Task: estimate the r2SCAN result for monoclinic InSbTe₄ in C2/m.
Answer: electronic DOS in a window of about ±0.2 eV centered on the Fermi energy 0.534 states/eV per atom

Q: What does OFR2 give for hexagonal NbAuAl in P6₃/mmc?
A: The electronic DOS in a window of about ±0.2 eV centered on the Fermi energy is 0.649 states/eV per atom.

Q: What does HISS give for AlB2-type ZrB2 in P6/mmm (+1.5% shear strain between [0001] and [1-100])?
A: The electronic DOS in a window of about ±0.2 eV centered on the Fermi energy is 0.080 states/eV per atom, the E(ε) − E(0) is 2.060 meV atom⁻¹ and the σ_shear is 4.359 GPa.

Task: estimate the vdW-DF-cx result for rhombohedral Sr₂PdCu in R3m.
Answer: electronic DOS in a window of about ±0.2 eV centered on the Fermi energy 0.654 states/eV per atom and average vF 4.630 10⁵ m/s

Task: estimate the HSE06 result for tetragonal Ba₂Sr₂Zn in P4/mmm.
Answer: electronic DOS in a window of about ±0.2 eV centered on the Fermi energy 1.096 states/eV per atom

Task: estimate the PBEsol result for orthorhombic NiPd₃Co₄ in C222.
Answer: electronic DOS in a window of about ±0.2 eV centered on the Fermi energy 1.154 states/eV per atom, degree of spin polarisation around EF -72.65 %, G_Hill 85.13 GPa, polycrystalline Young's modulus (Hill) 225.8 GPa, largest local magnetic moment (spin contribution) 1.877 Bohr magnetons and Poisson's ratio (Voigt–Reuss–Hill average) 0.326

Q: What does optB88-vdW give for orthorhombic SrCaPt₂Ga in Imm2 (-1% biaxial strain in the (010) plane)?
A: The electronic DOS in a window of about ±0.2 eV centered on the Fermi energy is 0.394 states/eV per atom.

Q: What does PBEsol give for hexagonal BaPdTe in P6̄m2?
A: The electronic DOS in a window of about ±0.2 eV centered on the Fermi energy is 0.145 states/eV per atom, the G_Hill is 27.85 GPa, the polycrystalline Young's modulus (Hill) is 72.04 GPa, the C11 is 116.5 GPa, the C12 is 63.83 GPa and the C13 is 28.68 GPa.

Task: estimate the LDA result for Mg2Rh3In in Cmmm.
Answer: electronic DOS in a window of about ±0.2 eV centered on the Fermi energy 0.408 states/eV per atom

Task: estimate the vdW-DF2 result for Nb3W5 in Im-3m.
Answer: electronic DOS in a window of about ±0.2 eV centered on the Fermi energy 0.504 states/eV per atom

Task: estimate the HISS+SOC result for cubic Pd₇Cd in Fm3̄m.
Answer: electronic DOS in a window of about ±0.2 eV centered on the Fermi energy 0.991 states/eV per atom

Q: What does BLYP give for RuPt2NiAl4 in Cmmm?
A: The electronic DOS in a window of about ±0.2 eV centered on the Fermi energy is 0.347 states/eV per atom.

Task: estimate the HSE06 result for orthorhombic MoRhCu in Imm2.
Answer: electronic DOS in a window of about ±0.2 eV centered on the Fermi energy 0.469 states/eV per atom, average vF 5.900 10⁵ m/s, G_Hill 107.6 GPa, polycrystalline Young's modulus (Hill) 282.8 GPa, Poisson's ratio (Voigt–Reuss–Hill average) 0.314 and longitudinal sound speed in the polycrystalline material 6.063 km s⁻¹

Task: estimate the SG4 result for cubic HfRuRhIn in F4̄3m.
Answer: electronic DOS in a window of about ±0.2 eV centered on the Fermi energy 0.120 states/eV per atom, free-carrier plasma energy averaged over all directions 2.263 eV and product of resistivity and electron mean free path, averaged over directions 55.87 10⁻¹⁶ Ω m²

Task: estimate the MGGAC result for body-centered tetragonal indium.
Answer: electronic DOS in a window of about ±0.2 eV centered on the Fermi energy 0.420 states/eV per atom, average vF 16.39 10⁵ m/s, free-carrier plasma energy averaged over all directions 10.71 eV, Drude ħω_p (ab-plane component) 10.61 eV, ħω_p,c 10.89 eV and product of resistivity and electron mean free path, averaged over directions 7.213 10⁻¹⁶ Ω m²
Experiment gives it a plasma energy of 10.9 eV (unrestricted Drude plus two-Lorentz fit).

Task: estimate the MS2 result for tetragonal CdSc₂Ag in P4/mmm.
Answer: electronic DOS in a window of about ±0.2 eV centered on the Fermi energy 0.757 states/eV per atom and average vF 3.609 10⁵ m/s

Task: estimate the r2SCAN result for Cu4ZnGe2 in P4/mmm.
Answer: electronic DOS in a window of about ±0.2 eV centered on the Fermi energy 0.248 states/eV per atom

Q: What does HISS give for hexagonal NbVP in P6̄2m?
A: The electronic DOS in a window of about ±0.2 eV centered on the Fermi energy is 0.345 states/eV per atom.

Q: What does HSE03 give for orthorhombic In₂Ga₂N₃As in Pmm2?
A: The electronic DOS in a window of about ±0.2 eV centered on the Fermi energy is 0.089 states/eV per atom.

Q: What does r²SCAN+rVV10 give for tetragonal ZnNiP in I4/mmm (on the lattice of MgNiP)?
A: The electronic DOS in a window of about ±0.2 eV centered on the Fermi energy is 0.293 states/eV per atom.

Task: estimate the SCAN result for trigonal Co₂In₃ in P3̄m1.
Answer: electronic DOS in a window of about ±0.2 eV centered on the Fermi energy 0.565 states/eV per atom, degree of spin polarisation around EF -55.91 % and largest local magnetic moment (spin contribution) 1.278 Bohr magnetons

Task: estimate the HSE06 result for tetragonal LaEuPo₂ in P4/mmm (+1.5% shear strain between [001] and [100]).
Answer: electronic DOS in a window of about ±0.2 eV centered on the Fermi energy 0.336 states/eV per atom, degree of spin polarisation around EF 3.01 %, largest local magnetic moment (spin contribution) 6.996 Bohr magnetons, E(ε) − E(0) 0.342 meV atom⁻¹ and σ_shear 0.196 GPa

Task: estimate the r2SCAN result for YB2C2 in I4/mcm (on the lattice of CaB2C2).
Answer: electronic DOS in a window of about ±0.2 eV centered on the Fermi energy 0.158 states/eV per atom

Q: What does TASK give for tetragonal Rh₂Cu₃ in I4/mmm?
A: The electronic DOS in a window of about ±0.2 eV centered on the Fermi energy is 0.835 states/eV per atom, the degree of spin polarisation around EF is -50.84 % and the largest local magnetic moment (spin contribution) is 0.769 Bohr magnetons.